cubic diamond (C) by DFT (PBE) -> volume 5.7 A^3/atom; vs observed: volume 5.67 Å³/atom (313 K, diffraction)
cubic Co$_3$O$_4$ (Fd$\bar{3}$m) by PET-OMat-S (machine-learned potential) -> volume 9.6 A^3/atom; vs observed: volume 9.37 Å³/atom (diffraction)
monoclinic NbSb$_2$ (C2/m), biaxial ε$_∥$ = -2.4%, (010) plane by r2SCAN meta-GGA -> volume 22.2 A^3/atom; vs observed: unstrained NbSb2 (C2/m): volume 22.25 Å³/atom (130 K, diffraction)
21R-SiC, uniaxial strain ε = -1% along [1$\bar{1}$00] by DFT (PBEsol) -> volume 10.3 A^3/atom; vs observed: unstrained SiC (P3m1): volume 10.35 Å³/atom (diffraction)